DFT results

| crystal | symmetry | case | experiment | theory | result |
|---|---|---|---|---|---|
| thallium copper zirconium selenide (TlCuZrSe3) | Cmcm | - | - | r2SCAN+rVV10 | calculated density 7.04 g cm⁻³; decomposition energy (negative if stable) -24 meV atom⁻¹; cohesive energy E_c 4.45 eV/atom |
| anti-Ruddlesden-Popper Ca4Sb2O | I4/mmm | - | volume 25.53 Å³/atom (diffraction) | HSE | volume 25.6 Å^3/atom |
| tin iodide (SnI4) | P-43m | - | SnI4 (Pa-3): density 4.56 g/cm³ (293 K) | rev-vdW-DF2 | calculated density 4.64 g cm⁻³; decomposition energy (negative if stable) 34 meV atom⁻¹ |
| titanium nitride (TiN) | - | - | - | r²SCAN | √⟨v_F²⟩ 7.40 10⁵ m/s; middle plasma frequency divided by the lowest 1.0 |
| CaNiBN | P4/nmm | - | - | r²SCAN | formation energy per atom -0.98 eV/atom |
| rubidium tin oxide (Rb2Sn2O3) | C2/c | - | - | HSE | theoretical band-gap energy 1.74 eV |
| copper antimonide (CuSb2) | Pa-3 | wavelength: 633, thickness: 10 | - | GGA-PBEsol | lowest principal plasma energy 5.47 eV; 633 nm reflectivity 77 %; −Re(ε)/Im(ε) at a wavelength of 633 nm 0.80; CIELAB lightness 90; a* value 1; yellowness (b*) 2 |
| scheelite-type LuAsO4 | - | - | - | r2SCAN+rVV10 | magnetic moment per atom 0.00 Bohr magnetons per atom |
| lithium calcium iron arsenide (LiCaFeAs2) | Cmc21 | - | - | r²SCAN | conduction-band density of states effective mass 2.38 m_0; electron effective mass in the lightest direction 1.09 m_0; heaviest principal electron mass 5.86 m_0; splitting between the lowest and next conduction bands at the conduction band minimum 0.31 eV; hole DOS mass 3.96 m_0; effective hole mass m_h* along the direction of smallest mass 0.31 m_0 |
| mercury oxide (Hg2O) | P-1 | temperature: 600 | - | scattering in proportion to the density of states in r2SCAN with spin-orbit coupling | thermoelectric power of the undoped compound at 600 K, with relaxation time inversely proportional to the density of states -433 μV/K |
| stibiotantalite (TaSbO4) | - | - | - | r²SCAN | electron effective mass 1.43 m_0 |
| rock salt PbTe | - | - | volume 33.90 Å³/atom (diffraction) | r²SCAN | volume 34.9 Å^3/atom |
| Li6CuSi2 | P-3m1 | - | - | r²SCAN | theoretical band-gap energy 0.00 eV |
| actinium osmium iodide (Ac2Os2I) | P-6m2 | - | - | r2SCAN+rVV10 | volume 30.9 Å^3/atom |
| rhombohedral GeTe | - | - | hole mass 0.3 m_e (2e+20 carriers per cm³, density-of-states) | r2SCAN+rVV10 | highest hole effective mass in any crystal direction 0.22 m_0; splitting between the top two valence bands at the VBM 1.61 eV; minimum interband spacing to the next-higher band over near-edge electron states 0.23 eV; smallest separation ΔE_min to the next band for near-edge hole states 1.47 eV; max(⟨m_e*⟩, ⟨m_h*⟩) 0.18 m_0 |
| lithium bismuth indium telluride (Li2BiInTe4) | I-42m | - | - | r2SCAN+rVV10 | calculated density 5.63 g cm⁻³; decomposition energy (negative if stable) 131 meV atom⁻¹; cohesive energy E_c 2.85 eV/atom |